First-principles data

Within r2SCAN+SOC, tungsten incorporated on the scandium sublattice (W_Sc) (next to 3 C) in Sc8C3O (R-3m, no. 166) (1 out of 16) (remark: doubtful: it includes the strain energy of another functional's geometry) is found to have a substitutional energy of 0.9 eV. In the lab, undoped Mg2PN3 (Cmc21) shows an optical gap of 5.0 eV (at an unstated temperature, by diffuse reflectance spectroscopy). Within r²SCAN, cobalt incorporated on the phosphorus sublattice (Co_P) in Mg2PN3 (Cmc21, no. 36) (x_Co = 25%) is found to have a calculated largest energy gap near the Fermi level of 2.455 eV and a calculated energy gap between occupied and unoccupied states of 0.890 eV.